crystal & symmetry & system & functional & remark & result \\
\hline
ScAl3 & R-3m & - & r2SCAN & - & spin polarization of the current (negative for minority spin) 0.00 %; minimum plasma energy ħω_p over all directions 3.77 eV; largest principal value of the plasma frequency tensor 4.32 eV; product of bulk resistivity and electron mean free path 19.2 10⁻¹⁶ Ω m²; ρ$_{0λ}$ along the optimal transport axis 17.8 10⁻¹⁶ Ω m²; resistivity–mean free path product along the least favorable axis 22.6 10⁻¹⁶ Ω m² \\
monoclinic Dy$_3$Pt$_7$Ge$_4$ (dysprosium platinum germanide) & C2/m, No. 12 & - & r2SCAN & - & volume per atom 18 Å³ per atom \\
Ag3InGa2Se6 & I-4 & Mg on Ag's site & the study of a defect (r2SCAN+rVV10, against HSE06's band edges) & - & ΔH$_f$ of the defect at E$_F$ = E$_{VBM}$ + E$_g$/2 in its most favorable growth limit 0.16 eV \\
Co7Pt6 & R-3m & - & r2SCAN & - & maximum local magnetic moment 2.15 μ_B; volume magnetization μ$_{0M}$ 1.11 T; magnitude of the spin polarisation P at the Fermi energy 69 %; energy change from FM to the most stable non-FM ordering 39 meV per magnetic atom \\
SrFeTeO6 & C2 & - & r2SCAN+U & the magnetic order is undecided & net magnetization 0.4 μB/atom \\
Y3Pt5 & P-62m & - & r2SCAN & - & theoretical density 12.78 g/cm³; E$_{compound}$ − E$_{competing}$ phases -9 meV per atom; cohesive energy per atom 6.36 eV atom⁻¹; N(E$_F$) 0.35 per eV per atom \\
cubic ordered ZnSe$_{0.25}$S$_{0.75}$ & P$\bar{4}$3m, No. 215 & - & a hybrid's calculation of manganese's light (HSE06 ΔSCF on r2SCAN+U's structure, scaled to measurement) & - & E$_{em}$(Mn²⁺) 2.09 eV \\
monoclinic MnCoSi$_2$ (manganese cobalt silicide) & P2$_1$, No. 4 & - & r2SCAN & - & theoretical density 6.35 g/cm³; E$_{compound}$ − E$_{competing}$ phases 51 meV per atom; cohesive energy per atom 4.69 eV atom⁻¹; N(E$_F$) 0.30 per eV per atom \\